Benchmark for PuSi2 (I41/amd)

Density
- calculated, r²SCAN: 8.79 g/cm³
- experiment: 9.12 g/cm³ (pycnometric)
- experiment: 9.08 g/cm³ (ThSi2 type, X-ray density)
- experiment: 9.1 g/cm³

Volume
- calculated, r²SCAN: 18.9 Å³/atom
- experiment: 17.99 Å³/atom (diffraction)